Calculated properties

[a learned potential, on a structure that the potential relaxed and DFT didn't] CrHf3N5 [P3m1, #156]: volume by a learned potential, on a structure that it relaxed and DFT didn't = 12.55 Å³ per atom, formation energy by a learned potential, on a structure that it relaxed and DFT didn't = -1.295 eV per atom, energy above rivals by a learned potential, on a structure that it relaxed and DFT didn't = 216 meV per atom
[a learned potential, on a structure that the potential relaxed and DFT didn't] MgNi4Be8 [I4/mmm, #139]: volume by a learned potential, on a structure that it relaxed and DFT didn't = 9.58 Å³ per atom, formation energy by a learned potential, on a structure that it relaxed and DFT didn't = -0.212 eV per atom, energy above rivals by a learned potential, on a structure that it relaxed and DFT didn't = 108 meV per atom
[a learned potential, on a structure that the potential relaxed and DFT didn't] SrO [P63/mmc]: volume by a learned potential, on a structure that it relaxed and DFT didn't = 16.70 Å³ per atom, formation energy by a learned potential, on a structure that it relaxed and DFT didn't = -2.981 eV per atom, energy above rivals by a learned potential, on a structure that it relaxed and DFT didn't = 99 meV per atom; vs measured: SrO (Fm-3m): volume = 14.99 Å³/atom (diffraction); SrO (NaCl type, Fm-3m): formation enthalpy = -592 kJ/mol (298 K)
[a learned potential, on a structure that the potential relaxed and DFT didn't] MgHf2O5 [C2/c]: volume by a learned potential, on a structure that it relaxed and DFT didn't = 11.41 Å³ per atom, formation energy by a learned potential, on a structure that it relaxed and DFT didn't = -3.523 eV per atom, energy above rivals by a learned potential, on a structure that it relaxed and DFT didn't = 188 meV per atom
[a learned potential, on a structure that the potential relaxed and DFT didn't] CuAuS4 [P21/m]: volume by a learned potential, on a structure that it relaxed and DFT didn't = 18.99 Å³ per atom, formation energy by a learned potential, on a structure that it relaxed and DFT didn't = -0.012 eV per atom, energy above rivals by a learned potential, on a structure that it relaxed and DFT didn't = 73 meV per atom
[a learned potential, on a structure that the potential relaxed and DFT didn't] MoN [Pnma]: volume by a learned potential, on a structure that it relaxed and DFT didn't = 9.90 Å³ per atom, formation energy by a learned potential, on a structure that it relaxed and DFT didn't = -0.450 eV per atom, energy above rivals by a learned potential, on a structure that it relaxed and DFT didn't = -21 meV per atom; vs measured: MoN (P63mc): volume = 10.01 Å³/atom (diffraction); MoN (phase not stated): formation enthalpy = -70 kJ/mol
[a learned potential, on a structure that the potential relaxed and DFT didn't] Zr3TaTc3C4 [I4mm, #107]: volume by a learned potential, on a structure that it relaxed and DFT didn't = 12.95 Å³ per atom, formation energy by a learned potential, on a structure that it relaxed and DFT didn't = -0.626 eV per atom, energy above rivals by a learned potential, on a structure that it relaxed and DFT didn't = 100 meV per atom
[a learned potential, on a structure that the potential relaxed and DFT didn't] Mg4Mn3Ga5 [R-3m]: volume by a learned potential, on a structure that it relaxed and DFT didn't = 17.80 Å³ per atom, formation energy by a learned potential, on a structure that it relaxed and DFT didn't = -0.036 eV per atom, energy above rivals by a learned potential, on a structure that it relaxed and DFT didn't = 132 meV per atom
[a learned potential, on a structure that the potential relaxed and DFT didn't] Si2O3S [Cmcm, #63]: volume by a learned potential, on a structure that it relaxed and DFT didn't = 16.75 Å³ per atom, formation energy by a learned potential, on a structure that it relaxed and DFT didn't = -2.511 eV per atom, energy above rivals by a learned potential, on a structure that it relaxed and DFT didn't = 77 meV per atom
[a learned potential, on a structure that the potential relaxed and DFT didn't] Nb2PdSn2 [P4/mbm, #127]: volume by a learned potential, on a structure that it relaxed and DFT didn't = 19.07 Å³ per atom, formation energy by a learned potential, on a structure that it relaxed and DFT didn't = -0.051 eV per atom, energy above rivals by a learned potential, on a structure that it relaxed and DFT didn't = 348 meV per atom
[a learned potential, on a structure that the potential relaxed and DFT didn't] AlWN3 [Cc]: volume by a learned potential, on a structure that it relaxed and DFT didn't = 14.21 Å³ per atom, formation energy by a learned potential, on a structure that it relaxed and DFT didn't = -0.490 eV per atom, energy above rivals by a learned potential, on a structure that it relaxed and DFT didn't = 353 meV per atom
[a learned potential, on a structure that the potential relaxed and DFT didn't] Li6Sb2O7 [P1]: volume by a learned potential, on a structure that it relaxed and DFT didn't = 10.10 Å³ per atom, formation energy by a learned potential, on a structure that it relaxed and DFT didn't = -2.031 eV per atom, energy above rivals by a learned potential, on a structure that it relaxed and DFT didn't = 45 meV per atom
[a learned potential, on a structure that the potential relaxed and DFT didn't] CaScIr2 [Cmcm]: volume by a learned potential, on a structure that it relaxed and DFT didn't = 18.58 Å³ per atom, formation energy by a learned potential, on a structure that it relaxed and DFT didn't = -0.419 eV per atom, energy above rivals by a learned potential, on a structure that it relaxed and DFT didn't = 292 meV per atom
[a learned potential, on a structure that the potential relaxed and DFT didn't] MgB2C6 [Pnma, #62]: volume by a learned potential, on a structure that it relaxed and DFT didn't = 9.00 Å³ per atom, formation energy by a learned potential, on a structure that it relaxed and DFT didn't = 0.001 eV per atom, energy above rivals by a learned potential, on a structure that it relaxed and DFT didn't = 133 meV per atom
[a learned potential, on a structure that the potential relaxed and DFT didn't] Ni2SiTe4 [Pnma, #62]: volume by a learned potential, on a structure that it relaxed and DFT didn't = 23.27 Å³ per atom, formation energy by a learned potential, on a structure that it relaxed and DFT didn't = -0.118 eV per atom, energy above rivals by a learned potential, on a structure that it relaxed and DFT didn't = 155 meV per atom
[a learned potential, on a structure that the potential relaxed and DFT didn't] CdHf2O5 [Cc]: volume by a learned potential, on a structure that it relaxed and DFT didn't = 13.00 Å³ per atom, formation energy by a learned potential, on a structure that it relaxed and DFT didn't = -3.197 eV per atom, energy above rivals by a learned potential, on a structure that it relaxed and DFT didn't = 61 meV per atom